DFT results

formula  symmetry  system  experiment  method  remark  result
Mo₂Al₃  No. 139  -  -  HISS  -  near-Fermi-level density of states (DOS, window half-width ≈ 0.2 eV) 0.257 states/eV per atom
NiAu2  C2/m  at 16 GPa  -  r2SCAN meta-GGA  -  near-Fermi-level density of states (DOS, window half-width ≈ 0.2 eV) 0.554 states/eV per atom; spin polarization P close to the Fermi level -47.07 %; maximum local spin moment 0.554 μ_B
MoWPt4  C2/m  -0.8% biaxial strain in the (100) plane  -  vdW-DF-C09  -  near-Fermi-level density of states (DOS, window half-width ≈ 0.2 eV) 0.570 states/eV per atom
MgZnSiAl₂  No. 107  +3% uniaxial deformation along [110]  -  DFT (PBEsol)  -  near-Fermi-level density of states (DOS, window half-width ≈ 0.2 eV) 0.333 states/eV per atom; E(ε) − E(0) 3.306 meV/atom; uniaxial stress σ (positive in tension) 2.085 GPa
GaCoF₆  No. 148  -  -  DFT (PBEsol)  doubtful: the average over energy may be far from the value at the Fermi level itself, and can even change the other way  near-Fermi-level density of states (DOS, window half-width ≈ 0.2 eV) 0.750 states/eV per atom
Pt₃C  No. 182  -  -  DFT-LDA  -  near-Fermi-level density of states (DOS, window half-width ≈ 0.2 eV) 0.549 states/eV per atom
BaCaN₄  No. 5  +4.5% shear, axes [001] and [010]  -  WC  -  near-Fermi-level density of states (DOS, window half-width ≈ 0.2 eV) 0.441 states/eV per atom
Ta₂Al₃  No. 63  at p = 10 GPa  -  DFT (PBEsol)  -  near-Fermi-level density of states (DOS, window half-width ≈ 0.2 eV) 0.558 states/eV per atom
CaFe₂Si₂  No. 139  -3% uniaxial deformation along [001]  -  DFT (PBEsol)  -  near-Fermi-level density of states (DOS, window half-width ≈ 0.2 eV) 0.878 states/eV per atom; maximum local spin moment 0.000 μ_B; E(ε) − E(0) 2.211 meV/atom; uniaxial stress σ (positive in tension) -0.751 GPa
D023 MnPd₃  -  (100) biaxial strain, ε = -1%  unstrained MnPd3 (long-period Cu3Au-type superlattice, I4/mmm): ordered moment = 4.1 μB (powder, for Mn, neutron diffraction)  DFT (PBEsol)  -  near-Fermi-level density of states (DOS, window half-width ≈ 0.2 eV) 0.934 states/eV per atom; spin polarization P close to the Fermi level 2.17 %; maximum local spin moment 3.845 μ_B; E(ε) − E(0) 1.447 meV/atom; mean biaxial stress (tension positive) -1.665 GPa
Heusler TaCo₂Al  -  (110) plane strained biaxially by +2%, remaining dimensions unchanged  unstrained TaCo2Al (Fm-3m): ordered moment = 0.75 μB (for Co)  vdW-DF-cx  -  near-Fermi-level density of states (DOS, window half-width ≈ 0.2 eV) 0.590 states/eV per atom; mean Fermi velocity ⟨vF⟩ 2.510 10⁵ m/s; spin polarization P close to the Fermi level 1.73 %; maximum local spin moment 0.881 μ_B
BaCu₂Bi₄  No. 65  lattice fixed to that of BaAu₂Bi₄  -  optB88-vdW  doubtful  near-Fermi-level density of states (DOS, window half-width ≈ 0.2 eV) 0.483 states/eV per atom